Compound; Space group; Case; Theory; Result; measured
BeCdSe₂; P-4m2; -; r²SCAN50; computed smallest direct gap 4.973 eV; -
CaZrGeO₅; C2/c; +1.6% biaxial strain parallel to (001); r²SCAN+SOC; computed smallest direct gap 4.413 eV; -
1T-hafnium(IV) sulfide; -; -; SOGGA11-X; computed smallest direct gap 4.552 eV; -
MgZnSeTe; R3m; (0001)-plane biaxial strain: +1.6%, cell clamped out of plane; HSE06; computed smallest direct gap 2.396 eV; -
Mg₃VO₄; P2/c; -3.6% biaxial strain parallel to (100); optB88-vdW; computed smallest direct gap 1.741 eV; -
Ba₂SrH₃O₃Br₃; R3; uniaxial strain ε = +2% along [11-20]; HSE06; computed smallest direct gap 5.467 eV; -
InGaB₂N₄; R3m; -; HSE06; computed smallest direct gap 1.931 eV; -
CdZnSeTe; P3m1; -4.5% biaxial strain parallel to (0001); B3LYP; "computed smallest direct gap 1.051 eV; energy relative to the unstrained cell 35.05 meV/atom; mean in-plane stress, positive in tension -4.232 GPa"; -
ZrTiPt₂Si₂; P-4m2; -1.6% biaxial strain parallel to (100); MS1; computed smallest direct gap 1.360 eV; -
In₂Ga₂BAs₅; I-4m2; uniaxial strain ε = +1.5% along [110]; LAK; computed smallest direct gap 0.434 eV; -
Cd₂HgZnS₄; Pmm2; -; r2SCAN; computed smallest direct gap 1.135 eV; -
barium orthothiosilicate; P2₁/m; at the lattice parameters of Sr₂SiS₄; MVS; computed smallest direct gap 3.561 eV; -
Al5AsSb4; Imm2; -; r2SCAN; computed smallest direct gap 1.294 eV; -
CuAgZnSiSTe₃; P1; +1.6% biaxial strain parallel to (001); PBEsol0; computed smallest direct gap 1.623 eV; -
Al₃P₂As; Pmn2₁; at the lattice parameters of Ga₃P₂As; HSE06; computed smallest direct gap 1.958 eV; -
KMg4As3; R-3m; -; HSE06; computed smallest direct gap 1.517 eV; -
silver aluminium diselenide; P3m1; uniaxial strain ε = +1% along [1-100]; HSE06; "computed smallest direct gap 2.001 eV; energy relative to the unstrained cell 0.257 meV/atom; uniaxial stress, positive in tension 0.728 GPa"; unstrained AgAlSe2 (I-42d): band gap = 2.55 eV
LaNiBi; F-43m; strained +1.2% in shear between [001] and [110]; HISS+SOC; "computed smallest direct gap 0.966 eV; energy relative to the unstrained cell 0.321 meV/atom; shear stress 0.344 GPa"; -
copper aluminium disulphide; P-4m2; -; HSE06; computed smallest direct gap 2.804 eV; CuAlS2 (chalcopyrite, I-42d): band gap = 3.49 eV (direct)
NbIrPb; F-43m; -; v2-sregTM; computed smallest direct gap 1.248 eV; -
CO2; I-4m2; -; LMBJ; computed smallest direct gap 10.64 eV; -
solid hydrogen peroxide (HO); P4₁2₁2; +1.6% biaxial strain parallel to (110); LDA; computed smallest direct gap 4.747 eV; -
Y₂SSe₂; Immm; -1.5% biaxial strain parallel to (100); HSE06; computed smallest direct gap 2.413 eV; -
ScGaAlN₃; Imm2; +1.5% [010] uniaxial strain, lateral dimensions fixed; revPBE0; computed smallest direct gap 4.136 eV; -